Calculated properties

InBPSb (R3m), at 1.5 gigapascals | PBEsol | ΔV/V0 -1.860 %
GaAlNSb (P-6m2) | PET-OMAD-S (machine-learned potential) | V/N 20.3 A^3/atom
K3Ta2NbO9 (P4/mmm), +1% biaxial strain in the (110) plane | MACE-MPA-0 (machine-learned potential) | V/N 13.4 A^3/atom
W2Mo2Se7Te (Pm) | PBE+D3(BJ) | lattice parameter a 5.721 Å | cell parameter along the b axis 3.307 Å | unit-cell edge length c 12.92 Å | ρ 8.424 g cm⁻³ | ⟨dNN⟩ 2.547 Å | angle β between the conventional lattice vectors a and c 90.02 °
SnAl2SiO6 (P-6m2), at 3 GPa | RPBE | average DOS within approximately ±0.2 eV of the Fermi level 0.224 states/eV per atom
InGaZnO4 (R3m), -1.2% isotropic strain within the (0001) plane | SevenNet-l3i5 (machine-learned potential) | frequency of the lowest Γ-point optical mode (negative values denote imaginary frequencies) 83.51 cm⁻¹
Pb2HfNbO6 (P4/mmm), +0.75% isotropic strain within the (100) plane | PBEsol | energy relative to the unstrained structure 1.616 meV atom⁻¹ | direction-averaged in-plane stress σip (positive for tension) 2.798 GPa
Li2SnF6 (P-31m) | SevenNet-0 (machine-learned potential) | Voigt–Reuss–Hill shear modulus 33.52 GPa | Young's modulus E in the Hill approximation 83.94 GPa | elastic constant C11 94.66 GPa | elastic constant C12 31.50 GPa | elastic constant C13 39.36 GPa | elastic constant C33 98.87 GPa
tetragonal WSi2 (I4/mmm), -1% [100] uniaxial strain | rev-vdW-DF2 | V/N 13.6 A^3/atom [experiment: unstrained WSi2 (I4/mmm): volume = 13.48 Å³/atom (diffraction)]
Ga2Al3Sb5 (Cm) | PBE | calculated minimum vertical band gap 0.582 eV
Mn2AlBi3 (P-6m2), at 9 gigapascals | PBE | calculated electronic band gap 0.00 eV
BeCe2As2Te (P-6m2), at 3 gigapascals | PBEsol | magnetic moment per atom 0.32 μ_B/atom
In2SbCl (R-3m) | PBEsol | calculated electronic band gap 0.00 eV
FeTaP2I2 (P-6m2), -1.6% isotropic strain within the (0001) plane | PBE+D3(BJ) | V/N 19.8 A^3/atom
Co3NiFe4 (Im-3m), -4.5% uniaxial strain along [001] | MACE-MPA-0 (machine-learned potential) | V/N 11.5 A^3/atom
AgAuS (Cmcm) | HSE06 | calculated minimum vertical band gap 0.831 eV